[DFT-r2SCAN] Ni8ZnSi2 (space group Immm), (103) surface, no spin: work function = 4.83 eV
[DFT-r2SCAN] BaMg₁₁Ag (space group C2/m): net moment = 0.00 μB/atom
[DFT-r2SCAN] Ag₂SiO₃ (space group P2₁2₁2₁): depth of the self-trapped hole's level = 0.74 eV, hole self-trapping energy = 0.23 eV
[DFT-r2SCAN] Hf₂GeAs₃ (space group P4̄m2): net moment = 0.00 μB/atom
[band alignment (HSE06, as a correction to r²SCAN+rVV10)] Ag2ZnGeTe3S (space group Cm), (130) surface, against: water: margin for making hydrogen at pH 7 by HSE06 = -0.35 eV, margin for making oxygen at pH 7 by HSE06 = -0.28 eV, limiting margin for splitting neutral water by HSE06 = -0.35 eV
[DFT-r2SCAN] Er₇PtS₅ (space group Cmcm): bulk modulus = 97 GPa
[DFT-r2SCAN] Ba₅Sb₂O₂ (space group C2/m): energy of formation = -1.87 eV/atom
[DFT-HSE06] cubic spinel CuIn₅S₈: theoretical least direct gap = 1.24 eV; vs measured: CuIn5S8 (alloy, Fd-3m): smallest direct gap = 1.62 eV (300 K, photoresponse edge of a surface barrier)
[DFT-r2SCAN] SrZn₂N₂ (space group P3̄m1), (101̄0) face: surface energy = 0.95 J/m2
[DFT-r2SCAN] CuGeAsS (space group Pca2₁), (010) face (remark: on (010), C next to Cu, H to S): energy of CH4's fragments side by side in r2SCAN = 2.18 eV
[DD-r²SCANH with spin-orbit coupling] Zn₄O(AsO₄)₂ (space group P2₁/c): theoretical band gap = 5.20 eV
[DFT-r2SCAN] ScNi2Ga (space group Fm-3m): root-mean-square Fermi velocity = 5.09 10⁵ m/s, plasma frequency along a = 5.39 eV, plasma frequency along b = 5.39 eV, plasma frequency along c = 5.39 eV
[DFT-r2SCAN] Y₁₇InIr₆O₃₆ (space group P1), (120) face (remark: may be polar): surface energy = 1.58 J/m2
[r²SCAN+rVV10] AgHg₂BS₄ (space group I4̄): volume = 20.5 Å³/atom
[the study of adsorption in HSE06+D4 (starting from r²SCAN's structures)] Y₂O₂(O₂) (space group C2/m), (001) face: adsorption energy of F by HSE06+D4 = 1.46 eV
[DFT-r2SCAN] Sr5Ti5O13 (space group P4/m): shear modulus = 80 GPa, Young's modulus = 200 GPa
[DFT-HSE06] Ho₄OsGe (space group Pnma) (remark: 4f levels left out): theoretical band gap = 0.00 eV
[DFT-r2SCAN] Ti₃Pd₂ (space group P4/mmm), (110) face: surface energy = 1.84 J/m2
[r²SCAN+rVV10] Nb3SbTe3 (space group P21/m): energy of formation = -0.43 eV/atom
[DFT-r2SCAN] Rb2HgO2 (space group I4/mmm): density = 5.50 g/cm³, energy above competing phases = -248 meV/atom, cohesive energy = 2.68 eV/atom
[r²SCAN+rVV10] MgHgSi₂P₄ (space group I4̄): theoretical band gap = 1.77 eV
[r²SCAN, against HSE06's band edges] Zr₃SnO₈ (space group P4̄3m), Nᵢ: defect's donor level, below the conduction-band bottom = 3.62 eV, defect's acceptor level, above the valence-band top = 2.36 eV, defect's deepest level, from the nearer band edge = 2.36 eV
[r²SCAN+rVV10] K₂Ga₄O₇ (space group P3̄1m): density-of-states mass of the electrons = 0.32 mₑ, density-of-states mass of the holes = 11.97 mₑ, electrons' least distance to the next band, among the states near their edge = 3.16 eV, electron mass in the lightest direction = 0.31 mₑ, electron mass in the heaviest direction = 0.37 mₑ, distance from the electrons' edge to the other spin's = 0.00 eV
[r²SCAN+rVV10] Na4Ti5O12 (space group P-3), (01-11) surface: surface energy = 1.18 J/m2
[DFT-r2SCAN] Ti6CN5 (space group C2/m), (10-1) surface: work function = 2.94 eV
[r²SCAN+U] TiV₃O₉ (space group Cc) (remark: the magnetic order is undecided): net moment = 0.08 μB/atom
[r²SCAN+rVV10] BaPdGe₃ (space group I4mm): bulk modulus = 79 GPa
[DFT-r2SCAN] Sr₅SeS₄ (space group I4/mmm): volume = 28.3 Å³/atom
[r²SCAN+D4] BiAl₇C₃₂N₁₆H₃₂Br₂₄ (space group C2): net moment = 0.00 μB/atom
[DFT-r2SCAN] LaCo₂GeC (space group Cmcm), (112) face: work function = 3.47 eV
[DFT-r2SCAN] Nb₃Ge₂ (space group P6₃/mcm): density = 8.39 g/cm³, energy above competing phases = 31 meV/atom, cohesive energy = 5.92 eV/atom, states at Fermi level = 0.51 per eV per atom
[DFT-r2SCAN] LiBiGe₃Te₅ (space group Cm): volume = 28.9 Å³/atom